Calculated properties

cubic antiperovskite Rb₃AuO | DFT (r2SCAN) | theoretical dE_g/d ln V 1.46 eV | pressure derivative of the band gap -79.2 meV per GPa | theoretical volume deformation potential of the minimum direct band gap 1.29 eV
monoclinic niobium vanadium oxide NbV₂O₆ [Pc, no. 7] | r2SCAN+U | ρ 5.02 g/cm^3 | energy relative to competing phases 7 meV atom⁻¹
monoclinic Cr-Pt compound Cr₆Pt [C2/m, no. 12] | DFT (r2SCAN) | ρ 8.93 g/cm^3 | energy relative to competing phases 42 meV atom⁻¹ | cohesive energy per atom 3.89 eV/atom | Fermi-level density of states 0.29 per eV per atom
orthorhombic Ta-Mn-Al compound TaMnAl [Cmcm, no. 63] | r2SCAN with spin-orbit coupling, self-consistent | MAE per unit volume K in r2SCAN with self-consistent spin-orbit coupling 4.53 MJ/m³ | E_MCA per magnetic atom (self-consistent r2SCAN+SOC) 1.272 meV
hexagonal indium molybdenum nitride InMoN₂ [P6₃/mmc, no. 194] | DFT (r2SCAN) | ρ 8.35 g/cm^3 | energy relative to competing phases 290 meV atom⁻¹ | cohesive energy per atom 4.48 eV/atom | Fermi-level density of states 0.41 per eV per atom
CO₂-III [Cmce, no. 64] | optB86b-vdW | mean atomic volume 14.6 Å^3/atom [measured: CO2 (Pa-3): volume 14.82 Å³/atom (150 K, diffraction)]
monoclinic lanthanum bismuth palladium sulfide LaBiPdS₅ [P2₁, no. 4] | r2SCAN+rVV10 | mean atomic volume 21.9 Å^3/atom
orthorhombic Cu₂RhO₂F [Cmcm, no. 63] | DFT (r2SCAN) | theoretical min. direct gap 0.63 eV
cubic Ag₄(SeO₃)Se [P2₁3, no. 198] | hybrid DFT (HSE06) | theoretical E_gap 1.24 eV
orthorhombic gold ruthenium oxide Au₂RuO₅ [Imma, no. 74] | DFT (r2SCAN) | ΔEf -0.50 eV/atom
monoclinic SbTe₃ [C2, no. 5] | r2SCAN+rVV10 | mean atomic volume 32.9 Å^3/atom
tetragonal ordered Hg₀.₅Cd₀.₅SiP₂ [I-4, no. 82] | r2SCAN+rVV10 | rigidity modulus 43 GPa | modulus of elasticity 112 GPa
cubic Fe-Co-Ir compound Fe₄CoIr₃ [Im-3m, no. 229] | DFT (r2SCAN) | ΔEf -0.17 eV/atom
orthorhombic Cr-Ni-Pd compound Cr₃Ni₃Pd [Imm2, no. 44] | DFT (r2SCAN) | mean atomic volume 12.3 Å^3/atom
tetragonal potassium gallium telluride KGaTe₂ [I-42d, no. 122] | hybrid DFT (HSE06) | theoretical E_gap 2.20 eV
triclinic VMoCoAgZnSi [P1, no. 1] | DFT (r2SCAN) | mean atomic volume 13.4 Å^3/atom
monoclinic Hg₂OS [P2₁/c, no. 14] | r2SCAN+rVV10 | ρ 9.02 g/cm^3 | energy relative to competing phases 4 meV atom⁻¹ | cohesive energy per atom 2.41 eV/atom
rhombohedral manganese iron indium oxide MnFeIn₂O₆ [R3m, no. 160] | r2SCAN+U | largest local moment 3.85 μB | magnetization 0.00 T | energetic preference for ferromagnetism over the lowest-lying alternative ordering -95 meV per magnetic atom
CoAg6Sn [P3] | DFT (r2SCAN) | ρ 9.96 g/cm^3 | energy relative to competing phases 58 meV atom⁻¹ | cohesive energy per atom 3.09 eV/atom | Fermi-level density of states 0.34 per eV per atom
monoclinic copper oxide CuO₂ [C2/c, no. 15] | r2SCAN+U | ΔEf -0.35 eV/atom
cubic B₄AsP₃ [P-43m, no. 215] | r2SCAN+rVV10 | rigidity modulus 164 GPa | modulus of elasticity 369 GPa
hexagonal BaCO₃(30-31) surface [P-62m, no. 189] | DFT (r2SCAN) (remark: perhaps lowered by a distortion) | surface energy γ 0.10 J m-2
FeCuAsI [C2/m] | r2SCAN+rVV10 | ΔEf 0.00 eV/atom
orthorhombic strontium iridium oxide Sr₃IrO₅ [Pcca, no. 54] | DFT (r2SCAN) | ΔEf -2.35 eV/atom
orthorhombic Sb₂Te₃ [Pbcn, no. 60] | hybrid DFT (HSE06) | theoretical E_gap 0.33 eV [measured: Sb2Te3 (rhombohedral, R-3m): band gap 0.3 eV]
monoclinic iron rhenium oxide Fe₃ReO₈ [C2, no. 5] | hybrid DFT (HSE06) | theoretical E_gap 2.20 eV
rhombohedral cadmium thallium arsenide CdTlAs [R-3m, no. 166] | DFT (r2SCAN) | rigidity modulus 14 GPa | modulus of elasticity 35 GPa
monoclinic niobium germanide NbGe₃ [P2, no. 3] | DFT (r2SCAN) | mean atomic volume 18.0 Å^3/atom
Cu3Sn2O5 [Cmc21] | HSE06+D3 | magnetization M 0.00 μ_B/atom
monoclinic Bi₃RhZrIr₃O₁₄ [C2, no. 5] | DFT (r2SCAN) | ΔEf -1.41 eV/atom
HPC-Bi₂O₃ | DD-r2SCANH with spin-orbit coupling | DD-r2SCANH minimum direct gap minus fundamental gap 0.21 eV
trigonal nickel scandium selenide NiSc₂Se₅ [P-3m1, no. 164] | r2SCAN+rVV10 | mean atomic volume 21.7 Å^3/atom